{"formula": "tungsten", "xc": "PET-OMAD-S (machine-learned potential)", "average volume per atom [A^3/atom]": 16, "measured": "volume 15.85 Å³/atom (298 K, diffraction)"}
{"formula": "B6O", "sg": "R-3m", "case": "-2% biaxial strain in the (0001) plane", "xc": "DFT-PBEsol", "E_strain [meV/atom]": 13.71, "average in-plane stress (σxx + σyy)/2 (tensile > 0) [GPa]": -15.26}
{"formula": "B3 beryllium sulfide", "xc": "PET-OMAD-S+D3(BJ) (machine-learned potential)", "average volume per atom [A^3/atom]": 14}
{"formula": "wurtzite ZnS", "sg": "P63mc", "xc": "DFT-PBE", "average volume per atom [A^3/atom]": 20, "measured": "volume 19.81 Å³/atom (diffraction)"}